First-principles data

compound, symmetry, case, functional, result, lab value
orthorhombic tantala (Ta2O5), Cmmm, +4.5% strain applied along the [100] axis, GGA-PBEsol, calculated band gap 1.93 eV, "unstrained Ta2O5 (Amm2): band gap 4.0 eV (powder, diffuse reflectance)"
monoclinic Ga2AlSb3, Pm, -, r²SCAN, volume 29.1 Å³ per atom, -
monoclinic Pb7GeO8, Cm, -, rev-vdW-DF2, lattice constant a 5.095 Å; lattice constant b 4.932 Å; lattice constant c 23.65 Å; density 9.228 g/cm³; mean distance to the nearest neighbour 2.189 Å; β of the conventional cell 90.53 °, -
triclinic ordered Hf0.75Zr0.25O2, P1, "P1-ordered, unlike-pair fraction 41%", MACE-MPA-0 (machine-learned potential), volume 11.9 Å³ per atom, -
zinc blende Sn0.5Ge0.5, -, -, GGA-PBEsol, Vickers hardness (empirical estimate) 4.587 GPa; longitudinal speed of sound in a polycrystal 4.087 km/s; transverse speed of sound in a polycrystal 2.337 km/s; elastic Debye temperature 252.9 K, -
tetragonal ordered LiTa0.5Nb0.5O3, P4/m, -, GGA-PBEsol, hole mass (harmonic mean over directions) 1.725 m_e, -
GaAs, -, sheet, GGA-PBE, lowest optical phonon at the zone centre (negative if imaginary) -108.1 cm⁻¹, -
orthorhombic ordered In0.75Al0.25P0.5Sb0.5, Amm2, -, PET-MAD-S 1.6 (machine-learned potential), shear modulus (Hill average) 25.91 GPa; Young's modulus (Hill average) 67.13 GPa; Poisson's ratio (Hill average) 0.295; Vickers hardness (empirical estimate) 3.913 GPa; longitudinal speed of sound in a polycrystal 4.264 km/s; transverse speed of sound in a polycrystal 2.298 km/s, -